When UNi4Sn in F-43m is calculated with OFR2, the volume per atom is 13.9 Å³/atom.
When NaCl-type ZnTe is calculated with SG4, the volume per atom is 22.4 Å³/atom. When ZnTe (F-43m) is measured, the volume is 28.08 Å³/atom (diffraction).
When Gd2BiO2 in I4/mmm is calculated with MACE-MPA-0 (machine-learned potential), the volume per atom is 21.2 Å³/atom.
We ran DFT-r2SCAN on MAX-phase V2GaC and found that its volume per atom is 11.8 Å³/atom.
When Pd4NiCu3 in P4/mmm is calculated with SevenNet-0 (machine-learned potential) (remark: doubtful: it relaxed to a cell whose proportions differ from the given one's by over 8%), the volume per atom is 13.6 Å³/atom.
When MoWB2O8 in P-4 (1/1 SL) is calculated with SevenNet-l3i5 (machine-learned potential), the volume per atom is 15.8 Å³/atom.
We ran r²SCAN+D3(BJ) on chalcopyrite CuGaSe2 in I-42d and found that its volume per atom is 21.6 Å³/atom. Experimentally, it has a volume of 21.76 Å³/atom (293 K, diffraction).
We ran DFT-r2SCAN on CoNi3Ge2 in P4mm and found that its volume per atom is 11.9 Å³/atom.
When Ba2MoWO8 in P2/c (2/2 SL) is calculated with SevenNet-l3i5 (machine-learned potential), the volume per atom is 17.6 Å³/atom.
We ran rVV10 on 1T-TiS2 in P-3m1 and found that its volume per atom is 19.5 Å³/atom. Measurements on TiS2 (P-3m1) find a volume of 18.96 Å³/atom (diffraction).
When AuAl in P21/m is calculated with DFT-r2SCAN, the volume per atom is 17.1 Å³/atom.
When Y2CrFeIn in Pmmm (1 + 1 superlattice) is calculated with DFT-HSE06, the volume per atom is 21.0 Å³/atom.